First-principles data

Compound & Space group & System & Method & Result & measured \\
\hline
RbH$_{3}$Se$_{2}$O$_{6}$ & P2$_{1}$2$_{1}$2$_{1}$ & on the r2SCAN structure & LC-ωPBE & calculated lowest direct bandgap 11.26 eV & optical gap = 4.84 eV (single crystal, 293 K, optical absorption edge) \\
Cs3As & P63cm & - & PBE+D3 & volume per atom 46.8 Å^3/atom & volume = 46.77 Å³/atom (293 K, diffraction) \\
Heusler AlTaNi$_{2}$ & - & - & r2SCAN+D4 & ΔE$_{f}$ -0.47 eV per atom & - \\
PtSe$_{2}$ & P$\bar{3}$m1 & on the r2SCAN+rVV10 structure & HSE06 with spin-orbit coupling & calculated band-gap energy 0.00 eV & PtSe2 (1T, P-3m1): band gap = 0.62 eV (film, bilayer, scanning tunneling spectroscopy) \\